Calculated properties

| Formula | Space group | Case | Theory | Remark | Result | observed |
|---|---|---|---|---|---|---|
| MgZn3S3Te | P3m1 | - | PBE0 | - | calculated maximum gap around the Fermi energy 2.055 eV; calculated electronic gap between occupied and empty levels 2.055 eV | - |
| alpha-SnS | Pnma | Pb substituting for Sn, 1 in 16 | HSE06@PBE | - | calculated maximum gap around the Fermi energy 1.346 eV; calculated electronic gap between occupied and empty levels 1.346 eV | undoped SnS (orthorhombic (GeS-type, Pnma)): band gap 1.09 eV (single crystal, 300 K, optical absorption) |
| SrBiO2Cl | Cmcm | Se_Cl defect, 25% Se substitution | r²SCAN | - | calculated maximum gap around the Fermi energy 2.958 eV; calculated electronic gap between occupied and empty levels 0.612 eV | undoped SrBiO2Cl (Cmcm): band gap 3.5 eV (powder) |
| InGa3GeO8 | P1 | V_O^{0} defect (site 2 of 8), 26 atoms per supercell | HSE06@PBE | - | calculated maximum gap around the Fermi energy 3.034 eV; calculated electronic gap between occupied and empty levels 3.034 eV | - |
| HfWO5 | Pmm2 | - | HSE | - | calculated maximum gap around the Fermi energy 0.939 eV; calculated electronic gap between occupied and empty levels 0.939 eV | - |
| CdZn5O6 | R3 | - | HSE06@PBE | - | calculated maximum gap around the Fermi energy 2.196 eV; calculated electronic gap between occupied and empty levels 2.196 eV | - |
| In4AlP5 | Cm | - | LDA | - | calculated maximum gap around the Fermi energy 0.616 eV; calculated electronic gap between occupied and empty levels 0.616 eV | Al0.2In0.8P (P63mc): band gap 1.8 eV (nanostructure, 300 K, broad cathodoluminescence peak assigned to the shell) |
| GeSi3O8 | P2/m | - | GGA-PBEsol | - | calculated maximum gap around the Fermi energy 3.278 eV; calculated electronic gap between occupied and empty levels 3.278 eV | - |
| GaAl4P5 | Cm | As substituting for P (site 3 of 5), 1 in 15 | PW91 | - | calculated maximum gap around the Fermi energy 1.513 eV; calculated electronic gap between occupied and empty levels 1.513 eV | - |
| Hf2S3Se | - | neutral S vacancy (site 1 of 3) in a sheet, 36-atom cell | HSE | doubtful: a hybrid seldom loses a moment, so this one has probably kept a false state from its start | calculated maximum gap around the Fermi energy 1.864 eV; total spin moment per cell 0.000 μ_B; highest spin moment of any atom 0.000 μ_B | - |
| Ge3Si3N8 | P-6 | V_Si^{0} defect, 28 atoms per supercell | rSCAN | - | calculated maximum gap around the Fermi energy 2.013 eV; calculated electronic gap between occupied and empty levels 0.000 eV | - |
| CrSiTe3 | R-3 | - | PBE0 | - | calculated maximum gap around the Fermi energy 1.483 eV; calculated electronic gap between occupied and empty levels 1.483 eV; highest spin moment of any atom 3.421 μ_B | band gap 0.4 eV (layered rhombohedral R-3, single crystal, 300 K, UV-visible absorption), ordered moment 2.86 μB (layered rhombohedral, single crystal, for Cr, 2 K, dc magnetization) |
| Pb2ZrTiO6 | Pmm2 | - | r²SCANh | - | calculated maximum gap around the Fermi energy 3.495 eV; calculated electronic gap between occupied and empty levels 3.495 eV | - |
| Sc2GeSb2Se7 | P-3m1 | I_Se defect (next to 6 Sb), 14.3% I substitution | GGA-PBE | - | calculated maximum gap around the Fermi energy 0.530 eV; calculated electronic gap between occupied and empty levels 0.000 eV | - |
| Ba3ZrTi2O9 | Cmm2 | V_O^{0} defect (next to 1 Ti and 1 Zr), 30 atoms per supercell | GGA-PBEsol | doubtful: the moment doesn't fit the electron count, so bands are partly filled on this k-mesh | calculated maximum gap around the Fermi energy 2.240 eV; calculated electronic gap between occupied and empty levels 0.000 eV | - |
| SnSe2 | - | Se_Sn^{0} defect in a sheet, 36 atoms per supercell | LDA | - | calculated maximum gap around the Fermi energy 0.653 eV; calculated electronic gap between occupied and empty levels 0.653 eV | - |
| Mo2S2SeTe | P3m1 | neutral Te-on-Mo antisite (next to 6 S), 24-atom cell | r²SCAN | - | calculated maximum gap around the Fermi energy 0.390 eV; calculated electronic gap between occupied and empty levels 0.050 eV | - |
| W4S7Se | P3m1 | Ta_W defect (site 1 of 4), substituted fraction x = 1/16 | GFN1-xTB (tight binding) | - | calculated maximum gap around the Fermi energy 1.378 eV; calculated electronic gap between occupied and empty levels 0.000 eV | - |
| WMoS2Te2 | P-6m2 | As substituting for S, 1 in 8 | rev-vdW-DF2 | - | calculated maximum gap around the Fermi energy 0.243 eV; calculated electronic gap between occupied and empty levels 0.000 eV | - |
| molybdenite (MoS2) | P63/mmc | W_Mo defect, (0001)-oriented, in-plane biaxial strain of +0.75%, 1 of 8 sites doped | GFN1-xTB (tight binding) | - | calculated maximum gap around the Fermi energy 1.494 eV; calculated electronic gap between occupied and empty levels 1.494 eV | - |
| α-cristobalite GeO2 | P41212 | Sb substituting for Ge, 1 in 8 | PBE+D3 | - | calculated maximum gap around the Fermi energy 1.595 eV; calculated electronic gap between occupied and empty levels 0.308 eV | undoped GeO2 (rutile, P42/mnm): band gap 4.68 eV (10 K, optical absorption) |
| WS2 | - | As substituting for S in a sheet, 12.5% As | r²SCAN | - | calculated maximum gap around the Fermi energy 1.613 eV; calculated electronic gap between occupied and empty levels 0.000 eV | - |
| InGa2AlO6 | R3 | neutral Ga-on-In antisite, 40-atom cell | GGA-PBEsol | - | calculated maximum gap around the Fermi energy 2.574 eV; calculated electronic gap between occupied and empty levels 2.574 eV | - |
| gamma-Si3N4 | Fd-3m | C substituting for N, 12.5% C | r²SCAN | - | calculated maximum gap around the Fermi energy 2.480 eV; calculated electronic gap between occupied and empty levels 0.000 eV | undoped Si3N4 (c (cubic), Fd-3m): band gap 4.8 eV |